- HfZrN in No. 65, O atom occupying a N lattice site (next to 4 Hf and 2 Zr), 1-in-8 replacement: DFT-PBEsol N(E) within ~0.4 eV of EF 0.462 states/eV per atom
- Ag5PS4Cl2 in No. 38, As atom occupying a S lattice site (4-fold site), 1-in-12 replacement: DFT-PBEsol energy of substitution 1.49 eV
- hcp rhenium in No. 194, neutral vacancy, simulation box of 36 atoms: DFT-PBEsol N(E) within ~0.4 eV of EF 0.890 states/eV per atom
- ordered W0.5Mo0.5Se2 in No. 164, Br atom occupying a Se lattice site (site 2 of 4), 1-in-24 replacement: MACE-MPA-0+D3(BJ) (machine-learned potential) energy of substitution 0.56 eV
- ordered HfS1.5Se0.5 in No. 8, isolated sheet, number of layers: 1: r²SCAN+rVV10 valence band maximum below the vacuum level 6.27 eV
- AgGaAsBr in Cc: DFT-PBEsol (remark: doubtful) N(E) within ~0.2 eV of EF 0.012 states/eV per atom
- ZnO in F-43m, (110) surface, 6.4 Å film: PBE0@PBE calculated bandgap energy 3.76 eV [experimental value: bulk ZnO (zinc blende, F-43m): band gap = 3.27 eV]
- Li4SrS2Br2 in No. 123: DFT-PBE calculated largest spacing between adjacent energy levels near the Fermi level 2.659 eV, calculated HOMO-LUMO gap 2.659 eV
- PbCdSSe(11-20) surface in No. 160, 8.1 Å thick layer: DFT-r2SCAN surface energy γ 0.32 J m-2
- TiTaO4 in Cmmm: DFT-PBE magnetization M 0.10 Bohr magnetons per atom
- CrMnSb2 in No. 58: DFT-r2SCAN unit-cell parameter a 6.008 angstrom, lattice constant b 7.024 angstrom, c lattice constant 4.074 angstrom
- MgZn2O3(010) surface in No. 44, 4.8 Å thick layer: DFT-r2SCAN surface energy γ 1.21 J m-2
- antifluorite magnesium germanide(311) surface, 5.8 Å thick layer: HSEsol electron work function 4.21 eV
- C54 TiSi2 in Fddd, Sb substituting for Si, under +2.4% of biaxial strain in the (001) plane, 25% Sb: DFT-PBEsol N(E) within ~0.4 eV of EF 0.372 states/eV per atom
- arsenic triselenide, isolated sheet: DFT (LDA) mh* (harmonic average over directions) 0.395 m₀
- InGa2Al2N5 in Cm: SevenNet-0 (machine-learned potential) bulk modulus K 174 GPa
- ordered YScAl0.5In0.5N3 in No. 5: optB88-vdW (remark: doubtful: it includes the strain energy of another functional's geometry) formation energy per atom -1.49 eV per atom
- TiZr2NbO8 in Pmmm: DFT-PBEsol (remark: doubtful) atomic volume 11.9 A^3/atom
- Y2Sc3N5 in No. 71, C atom occupying a N lattice site (site 1 of 3), doped with 20% carbon: DFT-PBEsol unit-cell parameter a 3.289 angstrom, lattice constant b 4.684 angstrom, c lattice constant 16.57 angstrom, ⟨d⟩ from the doped site to its 6 NNs 2.359 angstrom, per-atom volume change ΔV/V0 2.211 %
- PtS2 in P-3m1, sheet, 1 layer: optB88-vdW valence band maximum below the vacuum level 6.63 eV
- ferroelectric lithium niobate: DFT-r2SCAN atomic volume 10.6 A^3/atom [experimental value: volume = 10.61 Å³/atom (293 K, diffraction)]
- SnPt2Se6 in No. 148, neutral Se antisite on the Sn site, simulation box of 36 atoms: DFT-r2SCAN N(E) within ~0.4 eV of EF 0.164 states/eV per atom
- Zr3Ti2Si3 in No. 193, neutral Ti-site vacancy, 32 atoms per supercell, pure elements as reference: DFT-PBE defect formation energy 3.15 eV
- SnMgSTe in No. 160, neutral S antisite on the Te site, 28 atoms per supercell, pure elements as reference: DFT (LDA) (remark: doubtful: it includes the strain energy of another functional's geometry) defect formation energy -0.55 eV